Simulation summary

Q: What does r2SCAN give for wurtzite InN (#186) (-2.4% uniaxial strain along [11-20], other dimensions held) (remark: without LO-TO splitting)?
A: The highest zone-center phonon is 593 cm⁻¹.
As measured, InN (F-43m) has a highest zone-centre phonon of 457 cm⁻¹ (film, Raman scattering).

Q: What does MACE-MPA-0 (machine-learned potential) give for tetragonal RuPt (#123) (on the lattice of FePt) (remark: without LO-TO splitting)?
A: The highest zone-center phonon is 203 cm⁻¹.